Simulation summary

Crystal & Symmetry & Case & Method & Volume [Å³ per atom] & experimental value \\
\hline
Ga$_2$Pt$_4$TaSc & P$\bar{6}$m2 & - & HSE06 & 16.6 & - \\
TiAl3-type InPd$_3$ & - & - & PET-OMat-S (machine-learned potential) & 16.4 & - \\
BaSb$_3$ & P2$_1$/c & -1.2% (001) biaxial strain & HSE06 & 36.3 & - \\
BaPbSn2O6 & Pmm2 & -3% biaxial strain in the (010) plane & PBEsol & 13.3 & - \\
CoAg$_2$GeSe$_4$ & Pmn2$_1$ & spin-parallel state & PBEsol & 23.3 & - \\
CrW$_3$O$_{12}$ & I4mm & - & PBEsol & 13.6 & - \\
Na4Y2ScInS8 & C2/m & +3% biaxial strain in the (100) plane & r2SCAN & 22.5 & - \\
Ni2CuSn4 & R-3m & - & PBEsol & 18.4 & - \\
SnAgSb & F$\bar{4}$3m & - & PET-OMAD-S (machine-learned potential) & 25.4 & - \\
Ag$_5$Pd$_4$ & Immm & -1.5% (100) biaxial strain & HSE06 & 16.1 & - \\
sodium hexafluoroaluminate & I4/mmm & - & r2SCAN & 14.1 & Na3AlF6 (P21/c): volume 11.79 Å³/atom (295 K, diffraction) \\
Cu$_3$Co$_4$Fe & Pmmm & +3% (100) biaxial strain & PET-OMat-S (machine-learned potential) & 11.5 & - \\